Computed values

compound & space group & system & experiment & theory & result \\
\hline
In3AlSb2As2 & C2 & at 2 GPa & - & DD-r2SCANH+SOC & calculated smallest direct gap 0.938 eV \\
monoclinic ordered Cs$_{0.5}$Rb$_{0.5}$AlS$_{2}$ & #5 & -3% [010] uniaxial strain & - & HSE06 & calculated smallest direct gap 4.509 eV \\
tetragonal ordered Ga$_{0.5}$Al$_{0.5}$N & #129 & at 5 gigapascals & - & r²SCAN & calculated smallest direct gap 3.067 eV \\
Se & P3221 & - & Se (P21/c): optical gap = 2.2 eV (300 K, optical transmission) & TASK & calculated smallest direct gap 2.208 eV \\
K$_2$O$_4$RbRe & No. 82 & (001)-plane biaxial strain: +0.8% & - & LC-ωPBE & calculated smallest direct gap 9.261 eV; energy relative to the unstrained cell 0.526 meV/atom; mean in-plane stress, positive in tension 0.538 GPa \\
rhombohedral ordered GaP$_{0.8}$Sb$_{0.2}$ & #160 & - & - & HISS+SOC & calculated smallest direct gap 0.722 eV; hole mass (harmonic mean over directions) 0.205 m_e \\
tetragonal germanium disulfide & #122 & -2.4% [110] uniaxial strain & - & HLE16 & calculated smallest direct gap 3.093 eV \\
rhombohedral CaAgSCl & #166 & at the lattice parameters of CaAgSeCl & - & HSEsol & calculated smallest direct gap 2.779 eV \\